DFT results

At the r2SCAN level, ScHfRhZn (P4mm) shows a calculated band gap of 0.00 eV.
According to HISS, GaRb$_{2}$F$_{5}$ (P4/mmm, #123) has a calculated smallest direct gap of 9.101 eV, a shear modulus (Hill average) of 13.92 GPa, a Young's modulus (Hill average) of 35.31 GPa, an elastic constant C11 of 42.46 GPa, an elastic constant C12 of 5.12 GPa and an elastic constant C13 of 14.64 GPa.
According to HSE06, NbHf$_{3}$CN$_{2}$ (I4mm, #107) has a volume of 13.2 Å³/atom.
According to optPBE-vdW, Nb4C2SeSTe2 (Cm) (+1% biaxial strain in the (100) plane) has a calculated band gap of 0.00 eV.
According to r2SCAN, Pd$_{2}$InMg$_{4}$Sr (Immm, #71) has a formation energy of -0.46 eV/atom.
According to CHGNet 0.3.0 (machine-learned potential), AuCo$_{3}$Ca$_{2}$ (R$\bar{3}$m, #166) (+2% biaxial strain parallel to (10$\bar{1}$0)) has a volume of 17.5 Å³/atom.
According to MACE-MPA-0 (machine-learned potential), CuV$_{3}$Ti$_{2}$ (R$\bar{3}$m, #166) has a formation energy of 0.04 eV/atom.
At the PBEsol level, ZnAg$_{2}$SiS$_{4}$ (Pc, #7) (+3% biaxial strain parallel to (010), zero out-of-plane strain) shows a static dielectric constant of 10.3.
According to PBEsol, TaZrC (R3m, #160) has a volume of 15.1 Å³/atom.
According to r2SCAN+D3(BJ), CuPt-ordered Ga$_{2}$PAs (R3m, #160) (remark: doubtful: it includes the strain energy of another functional's geometry) has a formation energy of -0.47 eV/atom.
According to LDA, Rh3Zn2Sb (P-3m1) has a density of states within about 0.2 eV of the Fermi level of 0.582 states/eV per atom.
According to r2SCAN, PbSrN$_{2}$ (I$\bar{4}$2d, #122) has a formation energy of -0.04 eV/atom.
According to r2SCAN+D3(BJ)-ATM, Ca$_{3}$N$_{2}$ (P$\bar{3}$m1, #164) (+2.4% biaxial strain parallel to (10$\bar{1}$0)) has a volume of 17.2 Å³/atom.
At the PBEsol level, AlCuPt (P$\bar{3}$m1, #164) shows a Drude plasma energy (mean over directions) of 7.527 eV, a Drude plasma energy (in the basal plane) of 7.654 eV, a Drude plasma energy (along c) of 7.267 eV, a resistivity times mean free path, ρλ (mean over directions) of 8.530 10⁻¹⁶ Ω m², a resistivity times mean free path, ρλ (in the basal plane) of 8.188 10⁻¹⁶ Ω m² and a resistivity times mean free path, ρλ (along c) of 9.307 10⁻¹⁶ Ω m².
According to LDA, Rb2NaZnF6 (Fm-3m) has a volume of 13.9 Å³/atom.
According to DD-RSH-CAM, PbCs$_{2}$Br$_{4}$ (C2/m, #12) (-2% biaxial strain parallel to (010)) has a calculated smallest direct gap of 5.035 eV.
At the r2SCAN level, AlIn$_{2}$Sc$_{2}$N$_{5}$ (R3m, #160) (under 4 GPa) shows a volume of 11.1 Å³/atom.
According to HSE06, CuBO$_{2}$ (C2/m, #12) has a volume of 11.5 Å³/atom.
According to HSE12s, CuSrSi (P4/nmm, #129) has a density of states within about 0.2 eV of the Fermi level of 0.394 states/eV per atom.
According to r2SCAN, In$_{2}$ZnSe$_{4}$ (P$\bar{4}$2m, #111) (+2% biaxial strain parallel to (001)) has a volume of 27.8 Å³/atom. Experimentally, unstrained In2ZnSe4 (I-4) has a volume of 26.60 Å³/atom (diffraction).
According to MS-B86bl, AlGaY$_{2}$ (Fm$\bar{3}$m, #225) has a density of states within about 0.2 eV of the Fermi level of 0.430 states/eV per atom and a mean Fermi velocity of 5.009 10⁵ m/s.
According to MACE-MPA-0 (machine-learned potential), OsNaKO$_{4}$ (I$\bar{4}$, #82) (remark: doubtful: it relaxed to a cell whose proportions differ from the given one's by over 8%) has a lowest optical phonon at the zone centre (negative if imaginary) of 103.3 cm⁻¹.
According to r2SCAN, NiAs-type AlAs (P6$_{3}$/mmc, #194) (+2% uniaxial deformation along [0001]) has a density of states within about 0.2 eV of the Fermi level of 0.194 states/eV per atom, a mean Fermi velocity of 6.219 10⁵ m/s and a uniaxial stress, positive in tension of 2.221 GPa.
At the PBEsol level, NbKO$_{2}$ (R3m, #160) shows a hole mass (harmonic mean over directions) of 0.534 m_e, a shear modulus (Hill average) of 90.50 GPa, a Young's modulus (Hill average) of 226.0 GPa, an elastic constant C11 of 324.7 GPa and an elastic constant C12 of 99.75 GPa.
At the PBEsol level, CsMg4P3 (P4/mmm) (remark: without LO-TO splitting) shows a highest zone-center phonon of 355 cm-1.
At the HSE06 level, MgAg2GeS4 (I-4) shows a calculated smallest direct gap of 2.466 eV.
According to r2SCAN, Pb$_{2}$SnCGe$_{2}$ (I$\bar{4}$m2, #119) (strained +3.6% in shear between [001] and [110]) has a density of states within about 0.2 eV of the Fermi level of 0.236 states/eV per atom, an energy relative to the unstrained cell of 3.871 meV/atom and a shear stress of 1.300 GPa.
According to HSE06, Ca2In4SO7 (R3m) has a calculated smallest direct gap of 2.684 eV.
At the LDA level, Au9CdIn2 (P-3m1) (remark: doubtful: it includes the strain energy of another functional's geometry) shows a formation energy of -0.11 eV/atom.
At the SCAN+rVV10 level, In2GaAlP4 (Pm) (-1% strain applied along the [010] axis) shows an energy relative to the unstrained cell of 0.901 meV/atom and a uniaxial stress, positive in tension of -1.260 GPa.
According to r2SCAN, Ba$_{2}$SiF$_{8}$ (C2/m, #12) has a lowest optical phonon at the zone centre (negative if imaginary) of 54.88 cm⁻¹, a mean electronic relative permittivity of 2.083 and a long-wavelength refractive index (mean over directions) of 1.443.
According to MACE-MPA-0 (machine-learned potential), IrTi$_{3}$Zr$_{2}$ (R$\bar{3}$m, #166) has a formation energy of -0.40 eV/atom.